Computed values

formula & symmetry & case & experiment & functional & result \\
\hline
LiIrAl2 & Fm-3m & - & a = 6.006 Å (diffraction) & DFT-PBEsol & D_calc 7.805 g/cm3; ⟨dNN⟩ 2.596 Å; unit cell dimension a 5.995 Å; average Ir-site bond length (8 nearest neighbors) 2.596 Å \\
antiperovskite MgCNi₃ & - & -1% biaxial strain parallel to (001) & - & DFT-PBEsol & D_calc 6.661 g/cm3; ⟨dNN⟩ 2.028 Å; shortest center-to-vertex distance in the C coordination polyhedron 1.867 Å; maximum distance from C to its first-shell neighbors 1.898 Å; strain perpendicular to the (001) plane 0.659 % \\
BaSiF₆ & No. 166 & - & density 4.29 g/cm³ (rhombohedral), a = 7.185, c = 7.01 Å & DFT-r2SCAN & D_calc 4.463 g/cm3; ⟨dNN⟩ 1.834 Å; unit cell dimension a 7.183 Å; lattice parameter c 6.979 Å; average Si-site bond length (6 nearest neighbors) 1.699 Å \\
RuWAlC & No. 187 & - & - & DFT-r2SCAN & D_calc 11.01 g/cm3; ⟨dNN⟩ 2.233 Å; unit cell dimension a 2.919 Å; lattice parameter c 13.24 Å; average Al-site bond length (3 nearest neighbors) 2.073 Å \\